Computed values

When Nb8FeSi3 (P422) is calculated with r2SCAN, the volume is 16.2 Å³ per atom. When K2SnO2 (P212121) is calculated with r2SCAN, the volume is 21.8 Å³ per atom. When ZnCrP2S6 (P2_1) is calculated with r²SCAN+rVV10, the volume is 19.9 Å³ per atom. We ran vdW-DF-cx on Sb(SeO3)F3 (P-1) and found that its volume is 15.7 Å³ per atom. We ran r²SCANh on FrGaSiO4 (Pna2_1) and found that its volume is 17.2 Å³ per atom. When Lu2HfO5 (Pnma) is calculated with r2SCAN, the volume is 13.2 Å³ per atom. When MgBeTe2 (I-42d) is calculated with r²SCAN+rVV10, the volume is 27.5 Å³ per atom. We ran r²SCAN+rVV10 on Rb4Y2ZnHfO8 (Cmce) and found that its volume is 15.7 Å³ per atom. We ran r2SCAN on Hf2Ti7N9 (P-31m) (no spin) and found that its volume is 10.0 Å³ per atom. When La5InN4 (P63/mmc) is calculated with r2SCAN, the volume is 21.2 Å³ per atom. We ran r2SCAN on CuPS (Pbcn) and found that its volume is 17.3 Å³ per atom. When K3Sc8S12 (P2/m) is calculated with r2SCAN, the volume is 22.0 Å³ per atom. When LiBiW2O8 (P2/c) is calculated with r2SCAN, the volume is 12.7 Å³ per atom. When AgInS2 (Pna2_1) is calculated with r²SCAN+rVV10, the volume is 24.3 Å³ per atom. Experiment gives it a volume of 24.22 Å³/atom (diffraction). We ran r2SCAN on Ca2Y3Ni10Al2 (Imm2) and found that its volume is 16.2 Å³ per atom. When Ba4Ir6O19 (I23) is calculated with r2SCAN, the volume is 14.5 Å³ per atom. We ran r2SCAN on Th2CmO6 (Immm) and found that its volume is 14.2 Å³ per atom. We ran HSE06 on Cu2ReO5 (C2/m) and found that its volume is 14.7 Å³ per atom. When CuUVO6 (P2_1/c) is calculated with r2SCAN, the volume is 16.6 Å³ per atom. We ran r²SCAN+rVV10 on Ba2CaBiO6 (Fm-3m) and found that its volume is 16.0 Å³ per atom. When Ag5InGa24Se40 (P1) is calculated with r²SCAN+rVV10, the volume is 24.6 Å³ per atom. We ran r2SCAN on Sc2W3O12 (R-3c) and found that its volume is 19.3 Å³ per atom. As measured, Sc2W3O12 (Pbcn) has a volume of 17.89 Å³/atom (diffraction). When Ba3SnS (Pnma) is calculated with r²SCAN+rVV10, the volume is 41.4 Å³ per atom. When Mg2SnTe2I2 (R-3m) is calculated with r²SCAN+rVV10, the volume is 31.6 Å³ per atom.